Compound, Space group, System, expt., Theory, Result
brucite Mg(OH)2, P-3m1, -, volume = 8.15 Å³/atom (diffraction), r2SCANh, volume 8 Å3/atom
KZn4(BO3)3, P2/c, on the r2SCAN structure, -, mBJ, calculated minimum direct energy gap 5.27 eV
ZnCo2O4, Fd-3m, -, "ZnCo2O4 (Fd-3m): band gap = 1.3 eV (film, x-ray photoemission and absorption with optical spectroscopy)", r2SCAN meta-GGA, calculated minimum direct energy gap 1.68 eV
Heusler AlHfNi2, -, -, formation enthalpy = -232.8 kJ/mol (high-temperature direct synthesis calorimetry), DFT (PBEsol), formation enthalpy -0.6 eV/atom